r2SCAN meta-GGA predicts that CdAl2S4 in I-4 (on the lattice of CdAl2Se4) (remark: without LO-TO splitting) has a top zone-centre optical mode of 399 1/cm. As measured, CdAl2S4 (I-4) has a highest zone-centre phonon of 447 cm⁻¹ (at room temperature, by Raman scattering, on a single crystal).